α-quartz SiO2 in P3221, -1.2% biaxial strain in the (0001) plane / DFT (PBE) / mean electron effective mass: 0.49 electron masses [experiment: SiO2 (amorphous): electron mass = 0.5 m_e (film, tunnelling effective mass, thermally grown thin oxide, Fowler-Nordheim tunnelling)]
CaSrF4 in R-3m / PET-MAD-S 1.6 (machine-learned potential) / formation energy: -4.26 eV per atom
MnCoPdNi in Pmmm, -0.5% biaxial strain in the (001) plane / DFT-LDA / net magnetic moment: 1.26 μB per atom
RhNi2Cu2Al5 in Cm, shear strain of +1.5% between the [001] and [010] directions / DFT (PBEsol) / density of states within about 0.2 eV of the Fermi level: 0.360 states/eV per atom / energy relative to the unstrained cell: 0.646 meV/atom / shear stress: 1.011 GPa
Pb2HfNbO6 in P4/mmm / DFT (PBEsol) / volume: 13.5 Å³ per atom
Zr4CN3 in Pm-3m, -1.2% isotropic strain within the (001) plane / DFT (PBEsol) / volume: 11.8 Å³ per atom
Fe3Pt in P-4m2 / DFT (PBEsol) / density: 12.57 g/cm³ / mean distance to the nearest neighbour: 2.533 Å / lattice constant a: 3.678 Å / lattice constant c: 3.542 Å / mean distance from the Fe site to its 12 nearest neighbours: 2.569 Å
Sc2Se2Te, sheet, +1.5% biaxial strain in its plane / DFT (PBE) (remark: doubtful) / electron affinity: 4.86 eV
InGa2AlSb4 in R3m / DFT-LDA (remark: doubtful: it includes the strain energy of another functional's geometry) / formation energy: -0.09 eV per atom
SnCO4 in C2 / SevenNet-0 (machine-learned potential) / formation energy: -1.20 eV per atom
Ge5Si11 in Pm, +1% isotropic strain within the (001) plane / r2SCAN meta-GGA / lattice constant a: 6.807 Å / lattice constant b: 3.936 Å / lattice constant c: 12.86 Å / density: 3.291 g/cm³ / mean distance to the nearest neighbour: 2.379 Å / shortest distance from Ge to its first shell of neighbours: 2.386 Å
TaAgCo2 in P4/mmm / DFT (PBE) (remark: doubtful) / density of states within about 0.2 eV of the Fermi level: 0.176 states/eV per atom
NbW2MoS8 in P3m1, -3% isotropic strain within the (0001) plane / GFN1-xTB (tight binding) / density of states within about 0.4 eV of the Fermi level: 0.255 states/eV per atom / energy relative to the unstrained cell: 20.05 meV/atom / mean in-plane stress, positive in tension: -6.761 GPa
Mn2PBiS6, sheet / r2SCAN meta-GGA / net magnetic moment: 0.80 μB per atom
Sn2TiTaO6 in Pmm2, +2% isotropic strain within the (001) plane / r2SCAN meta-GGA / lattice constant a: 4.055 Å / lattice constant b: 8.185 Å / lattice constant c: 3.996 Å / density: 7.040 g/cm³ / mean distance to the nearest neighbour: 2.015 Å / strain normal to the (001) plane: -2.877 %
LaBiAl2O6 in P4/mmm / GW (G₀W₀@PBEsol) / calculated smallest direct gap: 4.575 eV
BaSrZr2O6 in Fm-3m / DFT (PBEsol) / density: 5.811 g/cm³ / mean distance to the nearest neighbour: 2.252 Å / lattice constant a: 8.317 Å / mean distance from the Zr site to its 6 nearest neighbours: 2.079 Å
Be3CdO4 in I-42m / PBE+D3(BJ) / formation energy: -2.13 eV per atom
thortveitite-type indium disilicate / SCAN (remark: doubtful) / hole mass (harmonic mean over directions): 2.238 m_e
2H-gallium phosphide / HSE06@PBE / calculated band gap: 2.16 eV [experiment: GaP (P63mc): band gap = 2.19 eV (nanostructure, film, 10 K, photoluminescence excitation)]
ScNbO4 in P-4m2, at 5 GPa / BLYP / volume: 10.9 Å³ per atom
Ti2ZrN3 in P-3m1 / DFT (PBE) / volume: 10.4 Å³ per atom
Mn2AuAl in Pmmm, +1.5% biaxial strain in the (001) plane / DFT-LDA / density of states within about 0.2 eV of the Fermi level: 0.913 states/eV per atom / mean Fermi velocity: 2.832 10⁵ m/s / spin polarisation near the Fermi level: -39.20 % / largest spin moment on one atom: 2.759 μB
Sc3AlO6 in R3 / SevenNet-0 (machine-learned potential) / elastic constant C44: 88.91 GPa / Poisson's ratio (Hill average): 0.298 / longitudinal speed of sound in a polycrystal: 8.724 km/s / transverse speed of sound in a polycrystal: 4.679 km/s / elastic Debye temperature: 697.9 K